Crystal & Symmetry & Case & Method & Remark & Result & expt. \\
\hline
TaRuTe4 & C2/m, no. 12 & - & r2SCAN meta-GGA & - & shear modulus G 12 GPa; Young modulus 30 GPa & - \\
Sc6Ta2C7 & Fm-3m, no. 225 & He at an interstitial site & r2SCAN meta-GGA & - & He-induced change in net cell magnetic moment (one atom added) -0.89 μ_B & - \\
Nd2Ir & Pnnm, no. 58 & - & r2SCAN meta-GGA & - & average volume per atom 28.5 Å³ per atom & - \\
mercury thioindate & Fd-3m, no. 227 & - & DD-r²SCANH with spin-orbit coupling & - & offset of the lowest direct gap above the band gap computed with DD-r²SCANH 0.24 eV & - \\
Tl2BaO2(0001) & R-3m, no. 166 & - & r²SCAN+rVV10 & - & VBM depth below vacuum 5.06 eV & - \\
SbP8 & P-1, no. 2 & - & r²SCAN+rVV10 & - & crystal elongation from the Wulff construction 1.24; equilibrium morphology flatness 3.15; Wulff area fraction of the main facet family 59 %; average surface energy of the equilibrium crystal shape 0.39 J/m2; energy of formation for a particle 5 nanometres in size 0.103 eV/atom; degree of sphericity of the equilibrium crystal habit 0.70 & - \\
Sr4Ni3O10 & P21/c & - & r2SCAN meta-GGA & - & B_0 120 GPa & - \\
TaWB2(112) & C2/m, no. 12 & - & r2SCAN meta-GGA & on (112), next to Ta, at a higher saddle than the lowest, with the bond at 1.23 Å & r²SCAN transition state energy for dissociative chemisorption of N2 0.50 eV & - \\
Zr3Si21N32 & P-6, no. 174 & - & r2SCAN meta-GGA & - & D_calc 3.59 g/cm³; decomposition energy (negative if stable) 71 meV atom⁻¹; crystal binding energy relative to isolated atoms 6.07 eV/atom & - \\
Mg2CdTeSe2 & Cmc2_1, no. 36 & Ag atom occupying a Cd lattice site & the study of a defect (r²SCAN+rVV10, along one configuration coordinate) & - & defect electron-phonon coupling strength (Huang-Rhys S) 12.1; acceptor-related photoluminescence bandwidth (room temperature) 0.31 eV & - \\
NaSbOF4 & C2/c, no. 15 & - & r²SCAN+rVV10 & - & average volume per atom 14.1 Å³ per atom & - \\
PtGe23N32 & R-3m & - & r²SCANh & - & ΔH_f -0.04 eV/atom & - \\
CoRuGa2 & Fm-3m, no. 225 & - & r2SCAN meta-GGA & - & average volume per atom 12.7 Å³ per atom & - \\
La6Rh5 & Amm2, no. 38 & - & r2SCAN meta-GGA & - & shear modulus G 15 GPa; Young modulus 41 GPa & - \\
MnP-type MoAs & Pnma & (210) surface & r2SCAN meta-GGA & - & surface energy 1.40 J/m2 & - \\
Ta7MoN8 & P-6 & - & r2SCAN meta-GGA & - & average volume per atom 11.3 Å³ per atom & - \\
AgMg8Cd7Te16 & P1 & - & r2SCAN meta-GGA & - & theoretical E_gap 0.00 eV & - \\
Cu3Al & Pmmn & (021) surface & r2SCAN meta-GGA & - & work function φ 4.71 eV & - \\
Sc2NiAl8 & P4/mmm & - & r2SCAN meta-GGA & - & shear modulus G 78 GPa; Young modulus 186 GPa & - \\
Ac2RuRhGe2 & P-4m2, no. 115 & - & DFT (PBEsol) & - & D_calc 9.71 g/cm³; DOS(E_F) 0.39 per eV per atom & - \\
Co7NiGe16 & Fm-3m, no. 225 & - & r2SCAN meta-GGA & - & ΔH_f -0.03 eV/atom & - \\
W2Ni3Si(10-11) & R-3m, no. 166 & slab: large & r2SCAN meta-GGA & - & E_ads(H) from r2SCAN -0.88 eV; E_ads(N) from r2SCAN -1.78 eV; r2SCAN-calculated ΔΔE_ads(H − N) 0.90 eV & - \\
caesium metaborate & Pnma, no. 62 & - & r²SCAN+rVV10 & - & net spin moment 0.00 μB/atom & - \\
Na3O(N3) & P4/mbm, no. 127 & - & r²SCAN+rVV10 & - & net spin moment 0.00 μB/atom & - \\
Mg2GaSbO6 & R3, no. 146 & - & HSE06 hybrid DFT & - & theoretical E_gap 4.52 eV & - \\
KTlSn2O3 & R3 & - & r2SCAN meta-GGA & - & average volume per atom 23.0 Å³ per atom & - \\
lanthanum orthoniobate & I4_1/amd, no. 141 & - & r2SCAN meta-GGA & - & average volume per atom 16.5 Å³ per atom & LaNbO4 (C2/c): volume 13.85 Å³/atom (diffraction) \\
CuInHfSe3 & Cmcm, no. 63 & elements: metals & r2SCAN meta-GGA & - & E_form of the lowest-energy stoichiometric antisite pair 1.84 eV & - \\
ditungsten trinitride & Cm, no. 8 & neutral N-site vacancy, N-rich & r2SCAN meta-GGA & - & energy of formation 2.67 eV & - \\
CoCu49Ge6 & Pmm2, no. 25 & - & r2SCAN meta-GGA & - & D_calc 9.08 g/cm³; crystal binding energy relative to isolated atoms 3.89 eV/atom; DOS(E_F) 0.299 per eV per atom & - \\
SrMgGe & Pnma, no. 62 & - & r²SCANh & - & net spin moment 0.00 μB/atom & - \\
Tc3Ge2As & P212121 & - & r²SCAN+rVV10 & - & B_0 202 GPa & - \\